Within r2SCAN meta-GGA, intermetallic Sc₂Pd₂Al₃ in C2/m, No. 12 is found to have a volume of 17.4 Å³ per atom.
Na₂AsS₂ in C2/m, No. 12 was studied in r2SCAN meta-GGA, where its volume equals 24.1 Å³ per atom.
Within r2SCAN+U, ZnNiP₂O₇ in P1̄, No. 2 is found to have a volume of 10.6 Å³ per atom.
CaPt₂GaSi (calcium platinum gallium silicide) in P4/nmm, No. 129 was studied in r2SCAN meta-GGA, where its volume equals 18.0 Å³ per atom.
NiRuAl2 in P4/mmm was studied in r2SCAN meta-GGA, where its volume equals 12.5 Å³ per atom.
Within r2SCAN meta-GGA, CaMnPa₂O₈ (calcium manganese protactinium oxide) in Cmmm, No. 65 is found to have a volume of 13.5 Å³ per atom.
Si2BP in I-42d was studied in r2SCAN meta-GGA, where its volume equals 15.2 Å³ per atom.
Within r2SCAN+rVV10, CaAsI in P2₁/m, No. 11 is found to have a volume of 28.9 Å³ per atom.
Within r2SCAN meta-GGA, intermetallic Ta₆FeGa in Pm3̄, No. 200 is found to have a volume of 16.8 Å³ per atom.
Within r2SCAN meta-GGA, Ti4C2SbP in P-6m2 is found to have a volume of 13.7 Å³ per atom.
Y₆Se₃S₂ in R3̄m, No. 166 was studied in r2SCAN+rVV10, where its volume equals 23.9 Å³ per atom.
Within r2SCAN meta-GGA, ZrNiAl-type TbPdAl is found to have a volume of 19.8 Å³ per atom.
Within r2SCAN+rVV10, RbKAgBr₃ (rubidium potassium silver bromide) in P2₁/m, No. 11 is found to have a volume of 34.9 Å³ per atom.
Within r2SCAN meta-GGA, intermetallic Sc₃Pt₂ in P3̄m1, No. 164 is found to have a volume of 20.3 Å³ per atom.
Y₄Sb₃S in Cmmm, No. 65 was studied in r2SCAN+rVV10, where its volume equals 27.4 Å³ per atom.
C15H20N2O in Cc was studied in r2SCAN+rVV10, where its volume equals 8.4 Å³ per atom.
full-Heusler Rh₂MnSb in Fm3̄m, No. 225 was studied in r2SCAN meta-GGA, where its volume equals 15.5 Å³ per atom.
Within r2SCAN meta-GGA, Mg2CoSn2 in P21/m is found to have a volume of 21.0 Å³ per atom.
Within r2SCAN meta-GGA, AgAuS₂ (silver gold sulfide) in P2₁/c, No. 14 is found to have a volume of 20.7 Å³ per atom.
Li₂AlF₅ (lithium aluminum fluoride) in Cmcm, No. 63 was studied in r2SCAN meta-GGA, where its volume equals 10.7 Å³ per atom.
Within r2SCAN meta-GGA, Fe3Ni in P4/mmm is found to have a volume of 11.6 Å³ per atom.
Within r2SCAN meta-GGA, intermetallic MnZn₂ in I4/mmm, No. 139 is found to have a volume of 14.2 Å³ per atom.
Within r2SCAN meta-GGA, intermetallic ScZrAu₆ in Pmm2, No. 25 is found to have a volume of 18.1 Å³ per atom.
Within r2SCAN meta-GGA, Ca4Pt2Ag in R-3m is found to have a volume of 24.7 Å³ per atom.
Bi₂AlSe₂BrCl₄ in P1̄, No. 2 was studied in r2SCAN+rVV10, where its volume equals 27.7 Å³ per atom. As measured, it has a volume of 28.38 Å³/atom (293 K, diffraction).
Within r2SCAN meta-GGA, intermetallic HfCuIn in Cmcm, No. 63 is found to have a volume of 17.9 Å³ per atom.
Within r2SCAN meta-GGA, intermetallic WPt₆Zn in P4/mmm, No. 123 is found to have a volume of 15.0 Å³ per atom.
Within r2SCAN+rVV10, C₁₆H₁₃BrO₂ in P2₁, No. 4 is found to have a volume of 9.9 Å³ per atom.
Within r2SCAN meta-GGA, Ir2ZnGa in P4/mmm is found to have a volume of 13.6 Å³ per atom.
Within r2SCAN meta-GGA, intermetallic Ca₈PtIn₂ in C2/m, No. 12 is found to have a volume of 31.6 Å³ per atom.
Sc₂MgGeC in P4/mmm, No. 123 was studied in r2SCAN meta-GGA, where its volume equals 16.9 Å³ per atom.
Within r2SCAN meta-GGA, SrCa₂N₂ (strontium calcium nitride) in P3̄m1, No. 164 is found to have a volume of 18.4 Å³ per atom.